DFT results

DFT-LDA run on ReCrS4 in P-6m2 finished: DOS within ~0.2 eV of EF = 0.614 states/eV per atom
DFT (PBEsol) run on Ta3Ag in P2/m finished: volume = 17.4 Å3/atom
PBE+D3 run on NaLiAu2Ge2 in Imm2, +1.6% biaxial strain in the (100) plane finished: DOS within ~0.2 eV of EF = 0.265 states/eV per atom
MACE-MPA-0 (machine-learned potential) run on AgPtCu6 in P-6m2 finished: ΔHf = -0.03 eV per atom
DFT (PBE) run on α-Ta5Si3 in I4/mcm, #140 finished: volume = 16.1 Å3/atom; vs measured: volume 15.44 Å³/atom (diffraction)
DFT (PBEsol) run on monoclinic Li2MnF5 in C2/c, #15, +1% uniaxial strain parallel to [010] (remark: not the ground state) finished: net magnetic moment μ = 0.50 Bohr magnetons per atom
PBE+D3 run on tetragonal NaAlH4 in I4_1/a, #88, biaxially strained by -1.5% in the (001) plane finished: volume = 10.9 Å3/atom; vs measured: unstrained NaAlH4 (I41/a): volume 11.92 Å³/atom (diffraction)
r2SCAN meta-GGA run on monoclinic ordered Ba0.5Ca0.5Sb2 in Pm, #6, biaxially strained by -0.8% in the (001) plane finished: DOS within ~0.2 eV of EF = 0.174 states/eV per atom
DFT-LDA run on orthorhombic Ti2N2O in Cmc2_1, #36 finished: volume = 15.9 Å3/atom
PBE+D3(BJ) run on hexagonal AlBAs2 in P-6m2, #187 finished: lowest zone-centre optic mode frequency (negative when imaginary) = -198.2 1/cm
PET-OMat-S (machine-learned potential) run on tetragonal Pb8SnSiGe2 in I4/mmm, #139 finished: lowest zone-centre optic mode frequency (negative when imaginary) = 34.13 1/cm
DFT (PBEsol) run on trigonal Cs2NaCl3 in P-3m1, #164 finished: volume = 33.9 Å3/atom
r2SCAN meta-GGA run on tetragonal Ba2TiSnO6 in P4/mmm, #123 (remark: doubtful) finished: hole effective mass (harmonic mean over directions) = 1.455 mₑ
PBE+D3(BJ) run on monoclinic MoW3S6Se2 in Cm, #8, -0.8% uniaxial strain parallel to [001] finished: hole effective mass (harmonic mean over directions) = 0.729 mₑ, strain energy per atom = 0.861 meV/atom, σ_uniaxial (tensile > 0) = -1.826 GPa
rVV10 run on trigonal VMoCl6 in P-31m, #162, biaxially strained by +2% in the (10-10) plane finished: volume = 24.3 Å3/atom
PBE+D3(BJ) run on tetragonal CuSnO2 in P4mm, #99, +3% uniaxial strain parallel to [001] (remark: doubtful) finished: strain energy per atom = -0.272 meV/atom